DFT results

At the DFT-r2SCAN level, FeAl (iron monoaluminide) [Pm-3m] shows a volume of 11.6 Å³ per atom. Experiment gives it a volume of 12.32 Å³/atom (diffraction).
At the rVV10 level, C5H13N3O3 [P-1] (+2% biaxial strain in (001), no Poisson relaxation) (remark: doubtful: a control may not isolate what it is meant to, or may not be quite as described) shows a mean electron effective mass of 8.96 electron masses.
At the DFT-HSE06 level, CoIrVGe [P4mm] shows a density of states within about 0.2 eV of the Fermi level of 0.612 states/eV per atom and a mean Fermi velocity of 3.178 10⁵ m/s.
At the M08-SO level, cubic bismuth tin oxide (uniaxial [110] strain of +2%) shows an onset of strong absorption (10 per μm) of 7.109 eV, a reflectance at 589 nm of 11.39 %, a refractive index at 589 nm of 2.019, an extinction coefficient at 589 nm of 0.000, a refractive index at 193 nm of 2.539 and an extinction coefficient at 193 nm of 0.000.
At the DFT-r2SCAN level, VS [Pnma] (+0.8% uniaxial strain along [100]) shows a calculated band gap of 0.00 eV.
At the DFT-r2SCAN level, Co2Cu3In5 [P3m1] shows a spin polarisation near the Fermi level of -29.62 % and a largest spin moment on one atom of 1.495 μB.
At the PBEsol+DMFT level, NbCs3O8 [I-42m] shows a largest lasting moment of a d shell in the paramagnet of 0.000 μB and a largest instantaneous moment of a d shell of 1.301 μB.
According to SOGGA, Ni7Si [Fm-3m] (uniaxial [111] strain of +2.4%) has a net magnetic moment of 0.30 μB per atom.
At the DFT-r2SCAN level, SrCaPd2Al4Si2 [C2] (+1.2% biaxial strain in the (100) plane) shows a volume of 19.3 Å³ per atom.
According to DFT-HSE06, YLa2O2 [I4/mmm] (uniaxial [100] strain of +1.2%) has a density of states within about 0.2 eV of the Fermi level of 0.754 states/eV per atom.
At the DFT-HSE06 level, TiSnS2Se2 [P-3m1] shows a calculated band gap of 0.59 eV.
According to DFT-r2SCAN, CdPt5Co4 [P4/mmm] has a net magnetic moment of 1.00 μB per atom.
At the DFT-r2SCAN level, Cd3Pb2Se4Te [R3m] (remark: doubtful) shows a mean electron effective mass of 0.24 electron masses.
At the optB88-vdW level, Ge5Te6 [R-3m] (biaxially strained by +2% in the (0001) plane) shows a calculated band gap of 0.00 eV.
According to DFT-PBEsol, Fe3Ge [Fm-3m] has an elastic Debye temperature of 454.3 K.
According to HSE03, Zr2HfS3Se3 [Cm] (biaxially strained by +0.8% in the (001) plane) has a calculated smallest direct gap of 1.448 eV.
According to EAM (force field), AuAgNi8 [P2/m] has a shear modulus (Hill average) of 46.97 GPa, a Young's modulus (Hill average) of 125.6 GPa, a Poisson's ratio (Hill average) of 0.337, a longitudinal speed of sound in a polycrystal of 4.292 km/s, a transverse speed of sound in a polycrystal of 2.127 km/s and an elastic Debye temperature of 307.2 K.
According to RPA@r2SCAN, Ag2SrBaP2 [P-3m1] has a formation energy of -0.85 eV per atom.
According to v2-sregTM, GdVO4 (gadolinium orthovanadate) [I41/amd] has a largest spin moment on one atom of 6.792 μB.
According to DFT-PBEsol, IrUSi [Pnma] has a net magnetic moment of 0.34 μB per atom.
At the SevenNet-l3i5 (machine-learned potential) level, Al3CoCu2 [P4/mmm] (remark: doubtful: it relaxed to a cell whose proportions differ from the given one's by over 8%; without LO-TO splitting) shows a highest zone-center phonon frequency of 321 cm⁻¹.
According to DFT-r2SCAN, Ag2C2N2SeS [Pm] has a calculated band gap of 2.34 eV.
According to vdW-DF-C09, AlGaZr6 [P-6m2] has a density of states within about 0.2 eV of the Fermi level of 0.855 states/eV per atom.
According to bond-order (force field), ZnTe (zinc telluride) [P6422] (biaxially strained by -1% in the (10-10) plane) has an energy relative to the unstrained cell of 1.636 meV/atom and a mean in-plane stress, positive in tension of -1.071 GPa.